compound  symmetry  case  theory  remark  VBM depth below vacuum [eV]  measured
AlLiK<sub>2</sub>P<sub>2</sub>  Ibam  (011) surface, top layer P, then K, from the bulk band edges  r²SCAN  -  3.89  -
ScBiTeO<sub>6</sub>  P-31c  (10-12) surface, top layer O, then O and O, from the bulk band edges  r²SCAN  -  6.74  -
C<sub>12</sub>H<sub>10</sub>O<sub>2</sub>PbS<sub>2</sub>  P2<sub>1</sub>/c  (102) surface, top layer H, then 2 H, from the bulk band edges  r2SCAN+rVV10  -  5.03  -
Ta<sub>2</sub>Ca<sub>2</sub>O<sub>7</sub>  C2/m  (110) surface, top layer O, then O and Ca, from the bulk band edges  HSE  -  8.24  -
VSrF<sub>6</sub>  P-1  (1-10) surface, top layer F, then F and F, from the bulk band edges  HSE  -  8.92  -
tetragonal SnTiO<sub>3</sub>  -  (210) surface, top layer a half-occupied layer of SnO, then TiO<sub>2</sub>, from the bulk band edges  HSE  -  5.70  -
tetragonal TiSrO<sub>3</sub>  -  (001) surface, top layer SrO, then TiO<sub>2</sub>, from the bulk band edges  HSE  -  4.44  TiSrO3 (cubic perovskite, Pm-3m): ionisation energy = 7.5 eV ((001) face, photoelectron spectroscopy)
YCu2O4  C2/c  (11-1) surface, ending in O over YO, from the bulk band edges  r²SCAN  -  4.92  -
Sn<sub>3</sub>TiO<sub>8</sub>  Immm  (001) surface, top layer 2 O, then TiSn<sub>3</sub>O<sub>4</sub>, from the bulk band edges  r²SCAN  -  7.72  -
BaSr(O2)2  C2/m  (001) surface, ending in SrO2 over O, from the bulk band edges  r²SCAN  -  3.64  -
stannite-type SnMnCu<sub>2</sub>Se<sub>4</sub>  -  (103) surface, top layer a half-occupied layer of Cu, then Se and Mn, from the bulk band edges  r²SCAN  -  5.40  -
CuTi2(PO4)3  R-3c  (01-12) surface, ending in half a plane of Cu over O, from the bulk band edges  HSE  -  7.18  -
delta-Y<sub>2</sub>S<sub>3</sub>  -  (10-2) surface, top layer S, then S and 2 S, from the bulk band edges  HSE  -  6.83  -
BaSm2PtO5  P4/mbm  (100) surface, ending in Sm over 2 O, from the bulk band edges  r²SCAN  4f levels left out  3.54  -
M-Ta<sub>3</sub>LiO<sub>8</sub>  -  (22-1) surface, top layer O, then O, 2 O, O, O and LiTa<sub>3</sub>, from the bulk band edges  HSE  -  8.79  -
type-II clathrate Ge  Fd-3m  (110) surface, ending in 2 Ge over 3 Ge, from the bulk band edges  HSE  -  5.47  Ge (phase not stated): ionisation energy = 4.8 eV (photothreshold)
monoclinic NiP<sub>2</sub>  -  (100) surface, top layer P, then Ni, from the bulk band edges  r²SCAN  -  5.31  -
ZrHfO<sub>4</sub>  I4<sub>1</sub>md  (211) surface, top layer O, then Zr, O, O and Zr, from the bulk band edges  r²SCAN  -  6.82  -
hexagonal Be<sub>3</sub>N<sub>2</sub>  -  (10-11) surface, top layer a half-occupied layer of N, then 2 Be, from the bulk band edges  r²SCAN  -  5.14  -
BeCdTe<sub>2</sub>  Pmc2<sub>1</sub>  (100) surface, top layer CdTe, then BeTe, from the bulk band edges  r2SCAN+rVV10  -  5.03  -
rhombohedral BiBa<sub>2</sub>SbO<sub>6</sub>  -  (10-11) surface, top layer a half-occupied layer of Bi, then O, from the bulk band edges  r²SCAN  -  3.48  -
In<sub>2</sub>CuAgSe<sub>4</sub>  I-4  (101) surface, top layer Cu, then Se and Ag, from the bulk band edges  r2SCAN+rVV10  -  5.31  -
Cu<sub>3</sub>Er<sub>2</sub>RbS<sub>5</sub>  Cmcm  (010) surface, top layer RbS<sub>2</sub>, then 2 Cu, from the bulk band edges  HSE  4f levels left out  4.90  -
CsTmZnTe3  Cmcm  (010) surface, ending in Cs over 2 Te, from the bulk band edges  HSE  4f levels left out  2.96  -
ZrHg<sub>3</sub>S<sub>2</sub>Cl<sub>6</sub>  P2<sub>1</sub>/c  (100) surface, top layer Cl, then Cl and Zr, from the bulk band edges  r2SCAN+rVV10  -  8.34  -
GaCuSeS  Cc  (11-1) surface, top layer S, then Ga, from the bulk band edges  r²SCAN  -  5.30  -
In<sub>2</sub>Ca<sub>3</sub>As<sub>4</sub>  Pnnm  (010) surface, top layer Ca, then As, from the bulk band edges  HSE  -  3.25  -
K2PdS8O26  P-1  (010) surface, ending in O over O and O, from the bulk band edges  r²SCAN  -  7.72  -
CdN<sub>4</sub>H<sub>12</sub>B<sub>6</sub>O<sub>10</sub>  Fdd2  (100) surface, top layer O (out of CdN<sub>2</sub>O<sub>2</sub>), then B (out of NH<sub>3</sub>BO), O, B, a half-occupied layer of H, a half-occupied layer of O, a half-occupied layer of H, NH<sub>3</sub>O (out of NH<sub>3</sub>BO), HB, CdN<sub>2</sub>O (out of CdN<sub>2</sub>O<sub>2</sub>) and HB, from the bulk band edges  r2SCAN+rVV10  -  7.41  -
wolframite-type VInO<sub>4</sub>  P2/c  (11-1) surface, top layer 2 O, then O, from the bulk band edges  HSE  -  8.21  -
Ba4Zr3TiO12  I4mm  (100) surface, ending in Zr3TiO8 over Ba4O4, from the bulk band edges  r²SCAN  -  5.96  -
SnCa<sub>5</sub>Te<sub>6</sub>  C2/m  (10-1) surface, top layer SnCa5Te6, then SnCa5Te6, from the bulk band edges  r2SCAN+rVV10  -  4.66  -